Calculated properties

Formula, Space group, Case, Theory, Atomic volume [A^3/atom], experiment
Ag₅MgSr, I-4m2, (001) in-plane biaxial strain of +0.5%, PET-MAD-S 1.6 (machine-learned potential), 20.9, -
Hg₂SO₄, P2/c, -, PET-OMat-S+D3(BJ) (machine-learned potential), 17.4, volume 16.61 Å³/atom (diffraction)
Pd2Ge, P4/nmm, +2.4% biaxial strain in the (001) plane, SG4, 15.5, -
FeSb₂O₆, P-31m, "ordering with P-31m symmetry, 33% of pairs unlike", MACE-MPA-0 (machine-learned potential), 12.7, -
Ga₂Ti₆C, Fm-3m, -, PBEsol, 14.8, -
Ag₄LaBa₃, R-3m, -, r2SCAN, 32.0, -
AlNiAsSe, R3m, -, BEEF-vdW, 21.5, -
BiIrTi₆, Pm-3, at 3 gigapascals, vdW-DF-cx, 16.2, -
ZnCd₅S₃Se₃, P3m1, (10-10) in-plane biaxial strain of -2.25%, MACE-MPA-0 (machine-learned potential), 26.6, -
AlLiSe₂, I4/mcm, -, PET-MAD-S 1.6 (machine-learned potential), 21.4, -
MgHg₄Se₂Te₃, R3m, -, r2SCAN, 32.5, -
AgTl₂Sb, Amm2, at 2 gigapascals, r2SCAN, 27.6, -
Al₃Rh₄W, I4/mmm, -, PBEsol, 13.8, -
Bi₂AuCuBa₄, P4/mmm, -, PBEsol, 34.7, -
MoV₂SrO₈, C2/m, (010) in-plane biaxial strain of -0.75%, PBEsol, 14.6, -
MnAg₂MgO₄, P2/m, (001) in-plane biaxial strain of -1.5%, N12, 11.3, -
C4H12Br4FeN, F-43m, -, r²SCAN+D3(BJ), 15.0, -
C₈H₆I₄, P-1, at 6 gigapascals, r²SCAN+D3(BJ), 13.2, -
CaSiH₆, R-3, -, HSE06, 9.5, -
SrCaSn4, P2/m, -, WC, 31.1, -
Mn₄WHf, F-43m, +3% axial strain in the [111] direction, PBEsol, 12.8, -
MoTi₃Si₄C₈, R3m, at 6 gigapascals, PBEsol, 11.2, -
Ba2Sr2Se3Te, I4/mmm, -, r2SCAN, 35.9, -
VCu3, Pmmn, -, SOGGA11, 13.2, -
Ag3Cu3Sn2, Pmmm, -, r2SCAN, 16.5, -
Ga₂InSe₄, P-42m, (100) in-plane biaxial strain of +1.2%, PET-OMat-S (machine-learned potential), 29.5, -
Co₂VSi, Fm-3m, -, PBEsol, 11.0, -
Fe₃Ta₂La, P4/mmm, moments aligned ferromagnetically, PBEsol, 15.6, -
Cu₆Ta₇, R-3m, -, PET-MAD-S 1.6 (machine-learned potential), 14.9, -
Ni₂GeS₄, Fd-3m, -, PBEsol, 16.3, -
Mo₁₃Ti₃, Amm2, -, HSE06, 15.4, -
Hg₃Pb₃S₂Te₄, P4mm, -, r2SCAN, 29.9, -